First-principles data

1. ordered Ta₀.₂Nb₀.₈C (#12), +3% strain applied along the [010] axis: GGA-PBE DOS near EF (about ±0.2 eV) 0.350 states/eV per atom
2. AlB5N6 (P-62m): rev-vdW-DF2 theoretical minimum direct energy gap 3.793 eV
3. luzonite Ga3AlAs4 (P-43m), +1.2% biaxial strain in the (001) plane: GFN1-xTB (tight binding) strain energy 1.598 meV per atom, avg. in-plane stress (+ = tension) 0.861 GPa
4. B₆P (#166), (101̄0) biaxial strain, ε∥ = +2%, ε⊥ = 0: GGA-PBEsol strain energy 10.73 meV per atom, avg. in-plane stress (+ = tension) 9.578 GPa
5. ordered Mg₀.₅Zn₀.₅O (#166), +4.5% strain applied along the [0001] axis: rigid-ion Morse (force field) volume 9.5 A^3/atom
6. Hg6S5Se (P-4m2): GGA-PBEsol lowest Γ-point phonon frequency excluding acoustic modes (imaginary reported as negative) 18.20 cm-1
7. In₄YN₅ (#87), in the YSc₄N₅ lattice: GGA-PBEsol theoretical energy band gap 1.12 eV
8. cuprite (Cu₂O): DFT-LDA (remark: doubtful) bulk modulus K 166 GPa; vs lab value: bulk modulus 111.96 GPa (298 K, adiabatic)
9. ordered MoTe₁.₅S₀.₅, 2D slab, +4.8% in-plane biaxial strain: r²SCAN strain energy 54.61 meV per atom, average in-plane stress σ2D (+ tensile, − compressive) 4.834 N/m
10. shcherbinaite (V₂O₅), 5 GPa: PBE+U volume 12.2 A^3/atom; vs lab value: V2O5 (Pmmn) at ambient pressure: volume 12.80 Å³/atom (292 K, diffraction)
11. ScYN₂ (#123): GGA-PBEsol bulk modulus K 186 GPa
12. PtTi₃ (#223), +3% strain applied along the [111] axis: DFT-LDA theoretical energy band gap 0.00 eV; vs lab value: unstrained PtTi3 (Pm-3n): band gap 0 eV (a metal, no gap)
13. ZrNbCN (#123): GGA-PBEsol second-order elastic constant C13 118.4 GPa, second-order elastic constant C33 588.4 GPa, second-order elastic constant C44 143.1 GPa, Hill-averaged Poisson ratio 0.237, speed of sound (longitudinal, polycrystalline) 8.393 km s⁻¹, transverse acoustic velocity vT in polycrystalline form 4.929 km s⁻¹
14. AlGa₂BN₄ (#6), (001)-plane biaxial strain: -1%: GGA-PBE theoretical minimum direct energy gap 2.469 eV
15. Sn₃CGe₂ (#119), +3% strain applied along the [110] axis: PET-OMAD-S (machine-learned potential) volume 24.0 A^3/atom
16. TiMgO₃ (#99): SevenNet-0 (machine-learned potential) volume 13.0 A^3/atom; vs lab value: TiMgO3 (R-3): volume 10.26 Å³/atom (diffraction)